r2SCAN+rVV10 run on AgGeBr₃ [P1, #1] finished: shear modulus = 7 GPa, Young's modulus = 19 GPa
r2SCAN+U run on Cu2Mg2CdNiV4O16 [C2/m] finished: density = 4.55 g/cm³
r2SCAN+rVV10 run on MgW₂CoP₄ [Pnnm, #58] finished: formation energy = -0.42 eV per atom
r2SCAN+rVV10 run on Co₂Te₃ [P6₃/mcm, #193] finished: density = 8.13 g/cm³, cohesive energy = 3.56 eV/atom, states at Fermi level = 0.512 per eV per atom
r2SCAN+rVV10 run on Mn₄HTe₂Br₃ [P2₁, #4] finished: formation energy = -0.70 eV per atom
r2SCAN+rVV10 run on CuRu₂OI₆ [Cm, #8] finished: volume = 29.9 Å³ per atom
DFT-r2SCAN run on Fe₂TiSi [Fm3̄m, #225] finished: shear modulus = 171.4 GPa, Young's modulus = 419 GPa
r2SCAN+rVV10 run on ScZrS₂ [P6₃/mmc, #194] finished: mean voltage with Li down to 0.05 V = 0.24 V, capacity for Li down to 0.05 V = 535 mAh/g, change of volume with Li down to 0.05 V = 95 %
r2SCAN+U run on K3Li2Ti2F11 [Pmma] finished: volume = 12.8 Å³ per atom
DFT-r2SCAN run on ZrNb₃Mn₈(100) [P4̄m2, #115] finished: surface energy = 2.12 J/m²
DFT-HSE06 run on Cs4MnFe3O8 [C2] finished: largest atomic moment = 3.72 μB, magnetisation = 0.00 T, lead of parallel spins over the best other order = -250 meV per magnetic atom
DFT-r2SCAN run on Zr₂VMn₃ [P6₃/mmc, #194] (remark: the magnetic order is undecided) finished: largest atomic moment = 2.99 μB, magnetisation = 0.47 T, size of the spin polarisation at Fermi level = 22 %
DFT-r2SCAN run on Na₃Ni₂O₆ [C2/m, #12] finished: computed band gap = 0.00 eV
r2SCAN+U+rVV10 run on CoInF₇ [Cm, #8] finished: formation energy = -2.17 eV per atom
DFT-HSE06 run on Li₃Nb₃Mo₄B₂₀ [Imm2, #44] finished: bulk modulus in HSE06 = 277 GPa, shear modulus in HSE06 = 248 GPa, Young's modulus in HSE06 = 573 GPa
DFT-r2SCAN run on ErMn2Si2 [I4/mmm] (remark: 4f levels left out) finished: computed band gap = 0.00 eV
DFT-r2SCAN run on BaTi₂Sb₂ [I4/mmm, #139] finished: formation energy = -0.79 eV per atom
DFT-r2SCAN run on MgTa₂N₄ [Fd3̄m, #227] finished: computed band gap = 0.71 eV
r2SCAN+rVV10 run on Ag2InGaSe4 [I-4], (121) surface finished: surface energy = 0.58 J/m²
DFT-r2SCAN run on TaCo3 [P63/mmc] finished: volume = 11.8 Å³ per atom; vs lab value: TaCo3 (Pm-3m): volume 12.36 Å³/atom (diffraction)
DFT-r2SCAN run on La₄Nb₆O₁₉ [I23, #197] finished: density = 6.22 g/cm³, energy above competing phases = 100 meV/atom, cohesive energy = 6.92 eV/atom, states at Fermi level = 0.09 per eV per atom
r2SCAN+rVV10 run on ScInHfS5 [R-3m] finished: computed band gap = 0.00 eV
r2SCAN+DMFT at 600 K with a fixed double counting run on MoMnFe [P4122], double counting: fixed, kelvin: 600 finished: magnetic ions' share of the states at the poorer edge of the gap by DMFT, taken as 0 if there is no gap or a wide band sets it = 0.00 %
r2SCAN+U run on Mo2O3 [R-3c] finished: largest atomic moment = 1.70 μB, magnetisation = 0.00 T, lead of parallel spins over the best other order = -203.3 meV per magnetic atom